First-principles data

LDA run on Hf4AuSiC2 in P-6m2 finished: volume = 15.3 Å³/atom
SOGGA run on Na3TaS4 in P-43m (remark: doubtful) finished: hole mass (harmonic mean over directions) = 4.321 m_e
HSE06 run on CsK2AsO4 in I-42m, at 5 GPa finished: theoretical smallest direct gap = 5.800 eV
r2SCAN run on Fe2Ni3Pt in P4/mmm finished: lowest optical phonon at the zone centre (negative if imaginary) = 79.93 cm⁻¹
r2SCAN run on orthorhombic CaAuCu in Imm2, orthorhombic finished: lowest optical phonon at the zone centre (negative if imaginary) = 60.94 cm⁻¹
r2SCAN run on monoclinic ScNbSe4 in C2/m, monoclinic finished: mean electron effective mass = 0.33 m_e
r2SCAN+SOC run on tetragonal AgInSnS4 in I-4, tetragonal finished: volume = 25.5 Å³/atom
B1WC run on trigonal Li2ZrF6 in P-31m, trigonal finished: volume = 10.9 Å³/atom; vs lab value: volume 11.09 Å³/atom (diffraction)
HISS run on tetragonal LiHf2Ti in P4/mmm, tetragonal finished: bulk modulus = 64 GPa
LDA run on monoclinic ZrS2Br2 in C2/m, monoclinic, (001) plane strained biaxially by +2%, remaining dimensions unchanged finished: energy relative to the unstrained cell = 5.741 meV/atom, mean in-plane stress, positive in tension = 1.815 GPa
HSE06 run on trigonal KNaZn2Sb2 in P-3m1, trigonal finished: theoretical smallest direct gap = 1.456 eV
PBEsol run on tetragonal CdScSe2 in P4/mmm, tetragonal finished: resistivity times mean free path, ρλ (mean over directions) = 14.80 10⁻¹⁶ Ω m², resistivity times mean free path, ρλ (in the basal plane) = 13.56 10⁻¹⁶ Ω m², resistivity times mean free path, ρλ (along c) = 18.10 10⁻¹⁶ Ω m², Poisson's ratio (Hill average) = 0.349
r2SCAN+D3(BJ)+SOC run on tetragonal WMo5Al2 in P-4m2, tetragonal finished: volume = 15.0 Å³/atom
HLE17 run on hexagonal Ni3In in P63/mmc, hexagonal finished: net magnetic moment = 0.04 μB/atom
r2SCAN run on TiSTe in P-3m1 finished: density of states within about 0.2 eV of the Fermi level = 0.448 states/eV per atom
LDA run on hexagonal Ti6Ga2As in P-62m, hexagonal finished: theoretical band gap = 0.00 eV
r2SCAN run on KTlAgTaSe4 in I222 finished: hole mass (harmonic mean over directions) = 0.962 m_e
PET-OMat-S (machine-learned potential) run on La2Ni2GeSi in P-6m2 finished: bulk modulus = 85 GPa
r2SCAN-L run on tetragonal CsRbZn2Bi2 in P4mm, tetragonal finished: density of states within about 0.2 eV of the Fermi level = 0.152 states/eV per atom
PBEsol run on tetragonal Al4C2SSe in I-4, tetragonal, +1.8% shear, axes [100] and [001] finished: theoretical smallest direct gap = 1.324 eV
r2SCAN run on rhombohedral InGaAl3P5 in R3m, rhombohedral finished: lowest optical phonon at the zone centre (negative if imaginary) = 53.50 cm⁻¹, mean lattice thermal conductivity at 300 K = 35.58 W/(m K), lattice thermal conductivity across the c axis at 300 K = 45.76 W/(m K), mean lattice thermal conductivity at 300 K with a single isotope of each element = 36.05 W/(m K)
PBEsol run on GaSc3N3As in P3m1 finished: lowest optical phonon at the zone centre (negative if imaginary) = 29.50 cm⁻¹
PBEsol run on triclinic SrAs2Se3S in P1, triclinic (remark: doubtful) finished: mean electronic relative permittivity = 9.824, long-wavelength refractive index (mean over directions) = 3.134
SOGGA run on tetragonal IrPt3 in I4/mmm, tetragonal finished: resistivity times mean free path, ρλ (in the basal plane) = 4.177 10⁻¹⁶ Ω m², resistivity times mean free path, ρλ (along c) = 5.302 10⁻¹⁶ Ω m²
BEEF-vdW run on rhombohedral SrPdH2 in R-3m, rhombohedral finished: mean electron effective mass = 0.28 m_e
PBEsol run on MgAg2Cu in I4/mmm, -2.4% biaxial strain in the (110) plane (remark: without LO-TO splitting) finished: highest zone-center phonon frequency = 282 cm-1
r2SCAN+D3(BJ) run on In4PAsSb2 in Pmm2, at 6 GPa finished: volume = 27.9 Å³/atom
PBEsol run on monoclinic Y3Zr3Sb5As in Cm, monoclinic finished: formation energy = -0.99 eV/atom
TPSS run on cubic SrMg2Y in Fm-3m, cubic finished: formation energy = 0.00 eV/atom
r2SCAN run on tetragonal CdAl2GeN4 in I-42m, tetragonal, same cell size and shape as ZnAl2GeN4 finished: mean distance to the nearest neighbour = 1.880 Å, mean distance from the Cd site to its 4 nearest neighbours = 2.150 Å
PBEsol run on orthorhombic ScTi3N4 in Cmmm, orthorhombic finished: lowest optical phonon at the zone centre (negative if imaginary) = 177.6 cm⁻¹, electron-phonon coupling constant λ = 0.581, electrons' mean free path at 300 K = 4.697 nm
PBEsol run on CsAg2RhCl6 in R-3 finished: elastic constant C33 = 19.62 GPa, elastic constant C44 = 4.10 GPa, Poisson's ratio (Hill average) = 0.352, longitudinal speed of sound in a polycrystal = 2.645 km/s, transverse speed of sound in a polycrystal = 1.264 km/s, elastic Debye temperature = 137.3 K